Computed values

When WMoS2Se2 in Pm, No. 6 is calculated with r2SCAN+D3(BJ), the calculated minimum direct energy gap is 1.413 eV. When WMoS2Se2 (alloy, P63/mmc) is measured, the optical gap is 1.74 eV (nanostructure, UV-Vis absorbance).